DFT results

We ran r2SCANh on orthorhombic perovskite LaGaO$_3$ and found that its formation energy is -3.00 eV atom⁻¹.
When MnWO4 (P2/c) is calculated with r2SCAN meta-GGA, the calculated E$_g$ is 1.86 eV.
Measurements on CoAl (Pm-3m) find a formation enthalpy of -26.4 kcal/mol (298 K). We ran optB86b-vdW on B2 CoAl and found that its formation energy is -0.60 eV atom⁻¹.
Experimentally, Sn4As3 (R-3m) has a volume of 24.76 Å³/atom (diffraction). We ran RPBE on Sn$_4$As$_3$ (R$\bar{3}$m) and found that its V/N is 27.0 Å^3/atom.
As measured, Cs5P5Se12 (P-4) has a = 13.968, c = 7.546 Å (292 K, diffraction). When Cs$_5$P$_5$Se$_{12}$ (P$\bar{4}$) is calculated with vdW-DF2, the unit cell dimension a is 14.437 Å and the length of lattice vector c is 7.790 Å.
As measured, AuIn2 (Fm-3m) has a = 6.5 Å (C1 (fluorite or antifluorite type)). When blue gold (AuIn$_2$) is calculated with revTPSS, the unit cell dimension a is 6.522 Å.
Experiment gives CsGdCdSe3 (Cmcm) a band gap of 2.6 eV (single crystal, (010) face). When CsGdCdSe3 (Cmcm) is calculated with r2SCAN0, the calculated E$_g$ is 4.09 eV.
In experiments on DyNiSb (F-43m), the band gap is 0.13 eV (quoted experiment). We ran LC-ωPBE on DyNiSb (F-43m) (on the r2SCAN structure) (remark: 4f levels left out) and found that its calculated E$_g$ is 4.00 eV.
When TlAsSe2 (P21/c) (on the r2SCAN+rVV10 structure) is calculated with G0W0 from HSE06, the calculated minimum direct band gap is 1.83 eV.
When K2Te (Fm-3m) is calculated with r2SCAN0, the calculated E$_g$ is 3.80 eV.
As measured, CeRhIn5 (P4/mmm) has an ordered moment of 0.8 μB (for Ce, incommensurate helix, moments in a-b plane). When CeRhIn$_5$ (P4/mmm) is calculated with r2SCAN0, the μ$_{spin}$(Ce) is 1.02 μB.
Experimentally, GdPdBi (F-43m) has a band gap of 0.07 eV (polycrystal, thermal activation of resistivity above room temperature). When half-Heusler GdPdBi is calculated with r2SCANh, the calculated minimum direct band gap is 0.61 eV.
Experimentally, Co2MnGe (Fm-3m) has a = 5.743 Å (L2_1 full Heusler). We ran r2SCAN+D3 on Heusler Co$_2$MnGe and found that its unit cell dimension a is 5.660 Å.
When zircon LuVO$_4$ is calculated with r2SCAN+rVV10 (remark: the highest polar mode's), the zone-center transverse-optic mode frequency ω$_{TO}$ is 835 cm^-1.
Experimentally, TlInTe2 (I4/mcm) has a band gap of 0.86 eV (indirect). We ran HSE06+D3 on TlSe-type TlInTe$_2$ and found that its calculated E$_g$ is 0.63 eV.
When Ti$_2$AlN (P6$_3$/mmc) is calculated with vdW-DF2, the V/N is 13.8 Å^3/atom.